At the DFT-PBE level, PtRu2GaAl2 [Cmmm] shows an electronic density of states at the Fermi level N(E_F) of 0.219 states/eV per atom.
According to PBE+D4, a neutral Te interstitial in Ga4TeSeS2 [P3m1] (pure-element reservoirs, 32-atom supercell) (remark: doubtful) has an E_f of 1.99 eV.
Measurements on SrTiO3 (Pm-3m) find an electron affinity of 3.9 eV. According to DFT-HSE06, the (100) surface of tetragonal SrTiO3 [I4/mcm] (11.1 Å film) has an EA of 3.18 eV.
At the PBE+rVV10L level, the (11-20) surface of BAlAsSb [R3m] (3.9 Å film) shows an EA of 4.03 eV.
When ScPO4 (I41/amd) is measured, the optical gap is 7.0 eV (single crystal, excitonic). According to DFT-PBEsol, zircon-type ScPO4 has a theoretical largest spacing between adjacent energy levels near the Fermi level of 4.682 eV and a theoretical E_gap (HOMO-LUMO) of 4.682 eV.
Experimentally, SnO (P4/nmm) has a formation enthalpy of -285.8 kJ/mol (298 K). According to PBE+D3(BJ), α-SnO has a formation energy of -1.37 eV per atom.
According to DFT-r2SCAN, a neutral Si vacancy (site 4 of 13) in Si13C3 [Pm] (32-atom cell, Si-rich) (remark: doubtful: it includes the strain energy of another functional's geometry) has an E_f of 1.86 eV.
At the DFT-r2SCAN level, a (11-20)-oriented B2NP surface [R3m] (7.2 Å thick film) shows a mean nearest-neighbour distance of 1.632 Å, a z_max − z_min of the slab's atomic positions of 6.608 Å and a shortest interatomic contact of 1.476 Å.